Simulation summary

Task: estimate the CAM-B3LYP result for B1 HoN (on the r2SCAN structure) (remark: 4f levels left out).
Answer: theoretical band gap 3.6 eV
Experiment gives HoN (Fm-3m) a smallest direct gap of 1.48 eV (film, optical spectroscopy).

Q: What does DFT-PBEsol give for LuAg2 in I4/mmm?
A: The volume is 20 Å³/atom.

Q: What does optB88-vdW give for hexagonal Sc$_3$In in P6$_3$/mmc?
A: The net moment is 0.4 μB/atom.
In the lab, Sc3In (P63/mmc) shows a saturation moment per atom of 0.0413 μB.

Task: estimate the r2SCAN+rVV10 with independent particles and G0W0's gap result for bismuthinite (Bi2S3) in Pnma (on the r2SCAN+rVV10 structure).
Answer: electronic permittivity 11.7
In the lab, it shows an electronic permittivity of 10.9 (orthorhombic).